| formula | space group | measured | theory | remark | result |
|---|---|---|---|---|---|
| ICl (iodine(I) chloride) | P21/c | formation enthalpy = -8.4 kcal/mol (298 K) | revTPSS | it relaxed far from the starting structure | formation energy from the elements -0.18 eV/atom |
| Ni | Fm-3m | ordered moment = 0.6 μB (fcc, for Ni, 0 K, neutron diffraction) | vdW-DF2 | - | local spin moment on Ni 0.66 μB |
| lead hexaferrite (PbFe12O19) | - | volume = 10.44 Å³/atom (diffraction) | BLYP | - | volume 11.2 Å³ per atom |
| P2 S8 Zn3 | P-4n2 | a = 7.823, c = 9.053 Å (diffraction) | rVV10 | - | unit cell dimension a 7.810 angstrom; unit-cell edge length c 9.255 angstrom |
| Cr2GaC | P63/mmc | - | rev-vdW-DF2 | - | local spin moment on Cr 0.49 μB |
| CaF2-type cobalt disilicide | - | formation enthalpy = -24.6 kcal/mol (298 K) | rVV10 | - | formation energy from the elements -0.34 eV/atom |
| Cu1 Hg1 O6 Se2 | P21/c | volume = 14.51 Å³/atom (293 K, diffraction) | r2SCAN+rVV10 | - | volume 14.3 Å³ per atom |
| Ga1 Y1 | Cmcm | - | HSE06 | - | net magnetic moment μ 0.00 μ_B/atom |
| post-perovskite CaPtO3 | - | - | PBE0 | - | bulk modulus K 171 GPa |
| TmFeO3 (thulium orthoferrite) | Pnma | - | revPBE | - | formation energy from the elements -2.30 eV/atom |
| ZnMn2O4 (zinc manganese oxide) | I41/amd | - | r2SCAN | with HSE06's ε∞ | highest vibrational frequency at Γ including longitudinal-transverse optical splitting 736 cm^-1 |
| siderite (iron(II) carbonate) | - | shear modulus = 51 GPa (siderite, isotropic polycrystal average), Poisson's ratio = 0.32 (siderite, isotropic polycrystalline average), C11 = 229 GPa (by Brillouin spectroscopy), C12 = 112 GPa (by Brillouin spectroscopy), C13 = 75 GPa (by Brillouin spectroscopy); FeCO3 (siderite, R-3c): Young's modulus = 125 GPa (film, 298 K, average, polycrystalline corrosion scale grown on carbon steel, Vickers micro-indentation) | LDA | - | polycrystalline shear modulus G 55.7 GPa; orientation-averaged Young's modulus 147 GPa; Poisson coefficient ν in the isotropic approximation 0.323; elastic constant C11 266 GPa; elastic constant C12 123 GPa; elastic constant C13 93.6 GPa |